## zinc-blende GaN [F-43m]
DFT (PBEsol) results
V/N: 11.4 Å3/atom
experiment: GaN (P63mc): volume 11.52 Å³/atom (diffraction)

## GaAlNi₂Pd₂Pt₂ [Pmmm, #47], periodic 2/2 multilayer
HSE06 hybrid DFT results
remark: doubtful: the cell isn't fully relaxed
net magnetization: 0.23 μB/atom

## kotulskite (PdTe) [P63/mmc]
SevenNet-l3i5 (machine-learned potential) results
enthalpy of formation: -0.37 eV per atom
experiment: formation enthalpy -39 kJ/mol (298 K)

## intermetallic CuNi [P6̄m2, #187], periodic 3/3 multilayer
SOGGA results
density of states within about 0.4 eV of the Fermi energy: 1.011 states/eV per atom
spin polarization around the Fermi energy: -50.75 %
largest on-site spin moment: 0.656 Bohr magnetons

## MnCo2Sn [Fm-3m]
SOGGA results
V/N: 12.7 Å3/atom
experiment: volume 13.57 Å³/atom (diffraction)

## Sc4RuAg2Ga [R-3m]
SevenNet-0 (machine-learned potential) results
enthalpy of formation: -0.49 eV per atom

## ZrTiPd4 [Cmmm]
MACE-MPA-0 (machine-learned potential) results
GH: 40.15 GPa
Hill Young's modulus EH: 110.3 GPa
highest phonon frequency at q = 0 for the cell used in the calculation: 206.2 cm^-1
Voigt-Reuss-Hill Poisson ratio ν_VRH: 0.374
longitudinal sound speed in the polycrystalline material: 4.616 km s⁻¹
transverse elastic wave velocity in the polycrystal: 2.071 km s⁻¹

## intermetallic AlAg [P3̄m1, #164], periodic 4/4 multilayer
r2SCAN meta-GGA results
density of states within about 0.4 eV of the Fermi energy: 0.284 states/eV per atom

## CoVSiGe [P2₁/m, #11], periodic 2/2 multilayer
GAM results
density of states within about 0.4 eV of the Fermi energy: 0.765 states/eV per atom

## intermetallic WIrCo₂ [Amm2, #38]
DFT (PBEsol) results
net magnetization: 0.16 μB/atom

## MgAlGaSe4 [P222], 3 + 3 superlattice
r2SCAN meta-GGA results
enthalpy of formation: -1.04 eV per atom

## barium palladium silver antimonide BaPdAgSb₂ [P4/nmm, #129]
TPSS results
theoretical electronic band gap: 0.00 eV

## magnesium zinc silicide MgZnSi [Pmmn, #59], periodic 2/2 multilayer
WC results
remark: doubtful: it includes the strain energy of another functional's geometry
enthalpy of formation: 0.01 eV per atom

## tetragonal lead monoxide
HSE06+D3(BJ) results
theoretical electronic band gap: 1.95 eV
experiment: band gap 1.92 eV (α-PbO litharge, tetragonal)

## magnesium cadmium scandium oxide MgCdSc₄O₂ [R3̄m, #166], periodic 1/1 multilayer
SevenNet-l3i5 (machine-learned potential) results
V/N: 17.1 Å3/atom

## ZrSeHBr [R3m, #160]
r2SCAN+D3(BJ) results
effective mass of electrons: 0.78 m_0

## VSe₂H, two-dimensional structure, bilayer, parallel stacking, Se over V
rVV10 results
interlayer binding energy of the bilayer: 0.431 J m⁻²

## calcium palladium tin silicide CaPd₂SnSi [I4mm, #107]
MACE-MPA-0 (machine-learned potential) results
elastic constant C44: 23.70 GPa
highest phonon frequency at q = 0 for the cell used in the calculation: 276.3 cm^-1
Voigt-Reuss-Hill Poisson ratio ν_VRH: 0.368
longitudinal sound speed in the polycrystalline material: 4.086 km s⁻¹
transverse elastic wave velocity in the polycrystal: 1.866 km s⁻¹
Debye temperature (elastic): 229.8 K

## hafnium titanium zinc nitride HfTiZnN [P2/m, #10], periodic 1/1 multilayer
r2SCAN meta-GGA results
enthalpy of formation: -1.10 eV per atom

## Hf4MnFeIr2 [P4/mmm], 1 + 1 superlattice
LAK results
enthalpy of formation: -0.62 eV per atom

## intermetallic MnRhCoAl [F4̄3m, #216]
SevenNet-l3i5 (machine-learned potential) results
V/N: 12.9 Å3/atom

## Pd₄Mn₄Co₂PtFe [P1, #1], periodic 4/4 multilayer
r2SCAN meta-GGA results
remark: doubtful
enthalpy of formation: -0.14 eV per atom

## niobium ruthenium silicide Nb₅RuSi₂ [P4̄m2, #115]
MS-B86bl results
remark: doubtful: it includes the strain energy of another functional's geometry
enthalpy of formation: -0.47 eV per atom

## Ti2MgZnGa2 [P-6m2], 1 + 1 superlattice
r2SCAN+D3(BJ)-ATM results
theoretical electronic band gap: 0.00 eV

## intermetallic PdRu [P6̄m2, #187], periodic 1/1 multilayer
r2SCAN meta-GGA results
V/N: 14.1 Å3/atom

## Sc4Mn4Si3Ge [Pm]
PBEsol+DMFT results
largest local d moment surviving at long times in the paramagnet: 3.016 Bohr magnetons
largest unscreened (instantaneous) d-shell local moment: 3.307 Bohr magnetons

## Ag₂GeSTe₂ [Cmc2₁, #36]
DFT (PBEsol) results
V/N: 27.0 Å3/atom

## M-fergusonite lutetium orthoniobate
DFT (PBEsol) results
enthalpy of formation: -3.20 eV per atom

## La2Ir2Zn [Immm]
DFT-LDA results
remark: doubtful: it includes the strain energy of another functional's geometry
enthalpy of formation: -0.61 eV per atom

## yttrium orthotantalate [Cmc2₁, #36]
SevenNet-l3i5 (machine-learned potential) results
Debye temperature (elastic): 423.5 K

## Ti₃Hf₃Te₄Se₂ [R32, #155], periodic 1/1 multilayer
PBEsol+DMFT results
largest local d moment surviving at long times in the paramagnet: 0.104 Bohr magnetons
largest unscreened (instantaneous) d-shell local moment: 1.685 Bohr magnetons
ratio of the quasiparticle effective mass to the band mass: 1.162

## ZrSnSe2S2 [C2], 1 + 1 superlattice
GLLB-SC results
hole effective mass (harmonic mean over directions): 0.961 m_0